Calculated properties

- orthorhombic MnFeNi2 (#47), -3.6% biaxial strain in the (001) plane: PBEsol DOS near EF (about ±0.4 eV) 1.002 states/eV per atom, largest single-site spin moment (m_max) 2.551 μB, total energy per atom referenced to zero strain 40.26 meV per atom, mean biaxial stress (tension positive) -16.86 GPa
- orthorhombic Hf3Ni2Si3 (#63), +1.5% biaxial strain in the (001) plane, other dimensions held: LDA DOS near EF (about ±0.4 eV) 0.485 states/eV per atom
- Ni8Ge5Si3 (Pm), +4.5% shear strain between [100] and [010]: PBEsol DOS near EF (about ±0.4 eV) 0.315 states/eV per atom
- TaNbW2 (Pm): WC DOS near EF (about ±0.4 eV) 0.670 states/eV per atom
- α-Ta5Si3 (I4/mcm): PBEsol DOS near EF (about ±0.4 eV) 0.377 states/eV per atom
- monoclinic HfW2TiSi4 (#6): r²SCAN DOS near EF (about ±0.4 eV) 0.524 states/eV per atom
- Mo6TlSe8 (R-3): PBE DOS near EF (about ±0.4 eV) 0.492 states/eV per atom
- tetragonal CsMnP (#129), spins alternating (110) planes: LDA DOS near EF (about ±0.4 eV) 1.202 states/eV per atom, largest single-site spin moment (m_max) 1.154 μB [experiment: CsMnP (P4/nmm): ordered moment = 3.55 μB (powder, for Mn, 5 K, neutron diffraction)]
- orthorhombic PdRuFe4 (#67): r²SCAN DOS near EF (about ±0.4 eV) 0.751 states/eV per atom, electron spin polarization in an energy window around EF -24.02 %, largest single-site spin moment (m_max) 2.972 μB
- trigonal TaCrMo4N6 (#156): PBEsol DOS near EF (about ±0.4 eV) 0.533 states/eV per atom, largest single-site spin moment (m_max) 0.000 μB
- tetragonal Ti3Ta2Al11 (#99), +3.6% uniaxial strain along [100]: r²SCAN DOS near EF (about ±0.4 eV) 0.390 states/eV per atom
- trigonal NbMo3S7Se (#156), +1% biaxial strain in the (0001) plane: GFN1-xTB (tight binding) (remark: doubtful: it relaxed to a cell whose proportions differ from the given one's by over 8%) DOS near EF (about ±0.4 eV) 0.262 states/eV per atom, total energy per atom referenced to zero strain 1.995 meV per atom, mean biaxial stress (tension positive) 1.666 GPa
- hexagonal CuMgSe2 (#187), on the lattice of CuMgS2: PBE+D3(BJ) DOS near EF (about ±0.4 eV) 0.369 states/eV per atom
- Hf5VCN5 (P3m1), at 8 GPa: r²SCAN DOS near EF (about ±0.4 eV) 0.370 states/eV per atom
- trigonal Co5Ag6Cu (#156), -1.2% biaxial strain in the (10-10) plane: PBE DOS near EF (about ±0.4 eV) 0.768 states/eV per atom, electron spin polarization in an energy window around EF -61.15 %, largest single-site spin moment (m_max) 1.838 μB, total energy per atom referenced to zero strain 2.838 meV per atom, mean biaxial stress (tension positive) -2.603 GPa
- orthorhombic MnTe (#63), +2.4% uniaxial strain along [010], other dimensions held: PBEsol DOS near EF (about ±0.4 eV) 0.654 states/eV per atom, largest single-site spin moment (m_max) 3.478 μB, total energy per atom referenced to zero strain 2.426 meV per atom, uniaxial normal stress (compression negative) 2.149 GPa [experiment: unstrained MnTe (NiAs type, P63/mmc): ordered moment = 5 μB (for Mn)]
- Pb2SnHgTe4 (P4mm): r²SCAN (remark: doubtful) DOS near EF (about ±0.4 eV) 0.211 states/eV per atom
- trigonal AuSbAsCl (#156): r2SCAN+rVV10 DOS near EF (about ±0.4 eV) 0.401 states/eV per atom
- monoclinic In3B5As8 (#6): PBE DOS near EF (about ±0.4 eV) 0.238 states/eV per atom
- Ta2WCo9 (R3m), -0.75% uniaxial strain along [0001]: WC DOS near EF (about ±0.4 eV) 0.943 states/eV per atom
- trigonal AuSb2GaTe5 (#156): LAK DOS near EF (about ±0.4 eV) 0.360 states/eV per atom
- monoclinic NbW3S2Se6 (#6): PBEsol DOS near EF (about ±0.4 eV) 0.262 states/eV per atom
- Pt5Se4 (P21/c): r²SCAN DOS near EF (about ±0.4 eV) 0.308 states/eV per atom
- monoclinic LiFeS2 (#12), +3% biaxial strain in the (001) plane: PW91 (remark: doubtful) DOS near EF (about ±0.4 eV) 0.723 states/eV per atom